First-principles data

Calculations on monoclinic Al1 Bi1 Se1 [P2₁/m] with r2SCAN + SOC yield a spin splitting of the valence band of 0.00 meV, a valence-band spin-splitting coefficient α of 0.00 eV Å, an energy separation of the spin-split conduction bands of 0.00 meV and a spin-splitting strength α in the conduction band of 0.00 eV Å. Calculations on Ca2Pt2InGe3 [Cm] with r²SCAN yield an ε1 at 633 nm of 1.7 and an ε2 at 633 nm of 14. With r2SCAN+rVV10, we obtain for Rb2CaCdBr6 [P21/c] a hole effective mass at 9° from the normal to the ab plane of 4.6 m₀, a hole mass along the b-axis of 5.8 m₀ and a hole effective mass at 9 degrees from the crystallographic a direction of 6.0 m₀. With r²SCAN, we obtain for trigonal O9 Sc1 Sr3 Ti2 [P3̄m1] a spectral extent of optical hyperbolicity of 0.00 eV and an average imaginary part of the interband relative permittivity (800–2500 nm) of 0.76. Calculations on monoclinic Cs4 Nb3 O17 Si4 [C2/m] with r²SCAN yield an avg. Bader vol. (Cs) of 32.7 Å³, an avg. Bader vol. (Nb) of 9.6 Å³, an avg. Bader vol. (Si) of 2.8 Å³ and an avg. Bader vol. (O) of 15.5 Å³. With r²SCAN, we obtain for cubic Nb1 Ta2 Ti1 [F4̄3m] an elastic constant C11 of 206 GPa, an elastic constant C12 of 139 GPa and an elastic constant C44 of 37.2 GPa. Calculations on tetragonal Fe1 Nb1 Sn2 [I4mm] with r²SCAN yield an atomic volume of 19.8 Å³ per atom. With r2SCAN+rVV10, we obtain for monoclinic As6 Ca3 Pa2 Pu1 [C2/m] a DOS(EF) (with SOC) of 0.72 per eV per atom. With r2SCAN+rVV10, we obtain for monoclinic Mn2 S6 Ti1 [C2/m] a theoretical bandgap of 0.26 eV. Calculations on rhombohedral Al1 B2 O6 Sc1 [R3̄] with r²SCAN yield a magnitude of CQ(Al) of 1.14 MHz, a highest NQR transition frequency for Al of 0.341 MHz, an electric field gradient Vzz at B of 2.86 ×10²¹ V/m², an EFG asymmetry parameter η at the B site of 0.00, a magnitude of CQ(B) of 2.81 MHz and a highest NQR transition frequency for B of 1.40 MHz. Calculations on Sc2MgIn [Cmcm] with r²SCAN yield a dNN(Sc–In) of 3.05 Å and a dNN(Sc–Mg) of 3.08 Å. With HSE06, we obtain for monoclinic Cr1 F6 Mn1 Sb1 [C2/c] a size of the largest magnetic moment inside any manganese atomic sphere of 4.24 μ_B, a size of the largest magnetic moment inside any chromium atomic sphere of 3.07 μ_B and a size of the largest magnetic moment inside any antimony atomic sphere of 0.19 μ_B. With r²SCAN, we obtain for rhombohedral Al1 Co4 Ge1 Mn2 [R3̄m] a formation energy from the elements of -0.33 eV/atom. With HSE06, we obtain for Bi2Cu2O2SeS [P4mm] a theoretical minimum direct band gap of 1.37 eV, a theoretical Eg^SOC of 0.82 eV and a theoretical minimum direct band gap with spin-orbit coupling of 0.91 eV. In the lab, BiCuOS0.5Se0.5 (alloy, P4/nmm) shows a band gap of 0.89 eV (infrared diffuse reflectance). With r2SCAN+rVV10, we obtain for orthorhombic terbium diantimonide [Cmce] (remark: metallic, and in good metals electrons carry most of the heat) a bulk/shear modulus ratio of 1.87, a longitudinal sound velocity vL of 3.77 km/s, a transverse sound velocity of 2.11 km/s, a mean sound velocity vm of 2.35 km/s, a Debye characteristic temperature of 231 K and a κph,min of 0.49 W m-1 K-1. With r²SCAN, we obtain for monoclinic In6 Mg2 Sn1 [C2/m] a spectral extent of optical hyperbolicity of 0.00 eV and an average imaginary part of the interband relative permittivity (800–2500 nm) of 91.